DFT results

r2SCAN gives a FeGa(100) slab (Pnma) a workfunction of 4.30 eV.
r2SCAN gives a TlZn2AuO4(10-14) slab (R-3m) a workfunction of 5.21 eV.
r2SCAN gives a W2Al4Si(112) slab (C2/m) a workfunction of 4.51 eV.
r2SCAN predicts that a Cr2Mn3H5(105) slab (I4/mmm) has a workfunction of 4.53 eV.
r2SCAN gives a D03 Fe3Ga(110) slab (Fm-3m) a workfunction of 4.73 eV.
r2SCAN gives a CsCl-type MgPd(110) slab (Pm-3m) a workfunction of 4.12 eV.
r2SCAN predicts that a HoRuB2(112) slab (Pnma) has a workfunction of 3.75 eV.
r2SCAN predicts that the (212) surface of ZrRh2Pt (P4/mmm) has a workfunction of 4.37 eV.
r2SCAN predicts that a SrP3(111) slab (C2/m) has a workfunction of 4.58 eV.
r2SCAN gives the (102) surface of BiZr2O2 (I4/mmm) a workfunction of 3.63 eV.
Experiment gives NbN (phase not stated) a work function of 3.92 eV. PBEsol gives a NbN(10-11) slab (P-62m) a workfunction of 4.01 eV.
r2SCAN predicts that a ZrTi2O2(010) slab (Cmmm) has a workfunction of 3.85 eV.
r2SCAN predicts that the (11-20) surface of Mn2Fe3Ge (P63/mmc) has a workfunction of 3.72 eV.
r2SCAN+rVV10 predicts that the (11-20) surface of Cr2VTe3 (P63/mcm) has a workfunction of 4.79 eV.
r2SCAN gives a Zr2Nb4Fe7(20-25) slab (R-3m) a workfunction of 4.08 eV.
PBEsol predicts that a Ti2BS(10-10) slab (P6_3/mmc) has a workfunction of 4.35 eV.
r2SCAN predicts that a TiVN2(101) slab (Pmmn) has a workfunction of 2.96 eV.
r2SCAN gives a MnCoB(110) slab (Pnma) a workfunction of 4.24 eV.
r2SCAN gives a MnSi(010) slab (P2_1/c) a workfunction of 4.35 eV.
r2SCAN predicts that a MnFeGe(01-12) slab (P-3m1) has a workfunction of 4.37 eV.
r2SCAN gives a Mo2P(111) slab (Fm-3m) a workfunction of 4.21 eV.
r2SCAN predicts that a V2PdAu2(013) slab (Immm) has a workfunction of 4.31 eV.
As measured, TaC (Fm-3m) has a work function of 4.38 eV. r2SCAN predicts that the (100) surface of rock-salt TaC (Fm-3m) has a workfunction of 3.59 eV.
r2SCAN gives a SrTh2H6(031) slab (Immm) a workfunction of 2.53 eV.